zinc-blende ZnS, biaxial ε_∥ = +2.4%, (001) plane | GW (G0W0 from PBE) | calculated electronic band gap 2.94 eV; vs measured: unstrained ZnS (sphalerite, F-43m): band gap 3.6 eV
Sn₅Bi [R3̄m, No. 166] | GGA-PBE | calculated density 6.978 g/cm^3 | mean NN distance 3.151 Å | a-axis lattice constant 4.499 Å | lattice parameter c 32.69 Å | average distance from the Sn site to its first coordination shell 3.402 Å
VP₂O₇ [P2₁/c, No. 14], biaxial ε_∥ = -2.4%, (001) plane | PET-OMat-S (machine-learned potential) | strain energy 4.717 meV per atom | mean in-plane normal stress in the tension-positive convention -2.275 GPa
In₃GaAsSb₃ [Pmm2, No. 25], +0.8% uniaxial deformation along [010] | GGA-PBEsol | maximum first-shell Sb–neighbour separation r_max 2.801 Å | average transverse strain -0.264 %
MnNb2O6 [P42/mnm], on the lattice of MgNb2O6 | GGA-PBEsol | largest local magnetic moment (spin contribution) 4.201 μB
hcp Cu [P63/mmc], +3% biaxial strain in the (11-20) plane | r²SCAN (remark: without LO-TO splitting) | highest-frequency Γ mode without LO–TO splitting 215 1/cm
InYAs₂N₄ [P4̄m2, No. 115] | PET-OMAD-S (machine-learned potential) | E_f -0.10 eV per atom
pyrochlore Hg₂Nb₂O₇ | HSE06+D3(BJ)-ATM | calculated minimum vertical band gap 2.687 eV
MgZn₄CdSe₆ [C2, No. 5] | PBE0@PBE | calculated electronic band gap 3.03 eV
AlN | PBEsol+D3(BJ) | calculated electronic band gap 4.19 eV; vs measured: band gap 6.2 eV (2H, 300 K)
TaNbN₂ [P3̄m1, No. 164] | GGA-PBEsol | N(E) within ~0.2 eV of E_F 0.495 states/eV per atom
Sn₃Si₅ [Pm, No. 6] | GGA-PBE | calculated electronic band gap 0.00 eV
ZnGaAlSe₄ [I4̄, No. 82], at a pressure of 1 GPa | r²SCAN (remark: without LO-TO splitting) | highest-frequency Γ mode without LO–TO splitting 375 1/cm
ZrTiCo₂Si₄ [Pm, No. 6] | GGA-PBEsol | atomic volume 13.3 Å³ per atom
orthorhombic La₂CuO₄ | GGA-PBEsol (remark: doubtful: it includes the strain energy of another functional's geometry) | E_f -2.65 eV per atom
NbPO₅ [C2/c, No. 15] | WC | atomic volume 12.8 Å³ per atom; vs measured: NbPO5 (P4/n): volume 11.97 Å³/atom (298 K, diffraction)
Ti4C3N [R-3m], -1.5% biaxial strain in the (0001) plane | WC | N(E) within ~0.2 eV of E_F 0.220 states/eV per atom
Al₄Te₂SeS [P3m1, No. 156] | PBE+D3(BJ) | atomic volume 26.6 Å³ per atom
NaRhPtBi [F-43m] | GGA-PBEsol | atomic volume 17.7 Å³ per atom
InGaN₂ [P3m1, No. 156], biaxial ε_∥ = +1.2%, (0001) plane | MACE-MPA-0 (machine-learned potential) | atomic volume 14.1 Å³ per atom
Ba3SnTi2O9 [P4/mmm], at 15 GPa | r²SCAN (remark: doubtful) | hole effective mass (harmonic mean over directions) 1.339 m_e
W₃Ni [Pm3̄m, No. 221] | PET-OMat-S (machine-learned potential) | E_f 0.18 eV per atom
InGa₃Te₄ [P3m1, No. 156] | PET-OMat-S+D3(BJ) (machine-learned potential) | lowest Γ-point phonon frequency excluding acoustic modes (imaginary reported as negative) 20.83 1/cm
Ca₄HfN₄ [P1̄, No. 2], biaxial ε_∥ = +2%, (100) plane | GGA-PBEsol | hole effective mass (harmonic mean over directions) 2.392 m_e | strain energy 6.564 meV per atom | mean in-plane normal stress in the tension-positive convention 3.253 GPa
Hf₂ZrS₆ [R3̄, No. 148], biaxial ε_∥ = +1%, (0001) plane | PBE+D3(BJ) (remark: without LO-TO splitting) | highest-frequency Γ mode without LO–TO splitting 324 1/cm
Ag₃Au₅ [I4/mmm, No. 139], biaxial ε_∥ = -1%, (110) plane | GGA-PBEsol | strain energy 1.084 meV per atom | mean in-plane normal stress in the tension-positive convention -1.078 GPa
SrBiO₂I [Cmcm, No. 63], -0.5% uniaxial deformation along [100] | HSE06@PBE | calculated electronic band gap 3.81 eV
AuSbAsI [P3m1], at 2 GPa | PW91 | atomic volume 26.2 Å³ per atom
NbReTe₄ [P6̄m2, No. 187] | r2SCAN+rVV10 | atomic volume 26.6 Å³ per atom
beta-Ag₂HgI₄ | GGA-PBEsol | a-axis lattice constant 6.306 Å | lattice parameter c 12.63 Å | calculated density 6.111 g/cm^3 | mean NN distance 2.795 Å | distance from silver to the closest atom in its first coordination shell 2.790 Å | maximum first-shell Ag–neighbour separation r_max 2.792 Å; vs measured: a = 6.317, c = 12.633 Å (diffraction), density 6.02 g/cm³
MgCuO₂ [Cm, No. 8] | GGA-PBE | calculated density 4.127 g/cm^3 | mean NN distance 1.974 Å | a-axis lattice constant 11.89 Å | lattice constant b 3.266 Å | lattice parameter c 5.630 Å | β angle of the conventional unit cell 118.1 deg
AgCrSeTe [R3m], -1.5% biaxial strain in the (0001) plane | SevenNet-0 (machine-learned potential) | atomic volume 23.2 Å³ per atom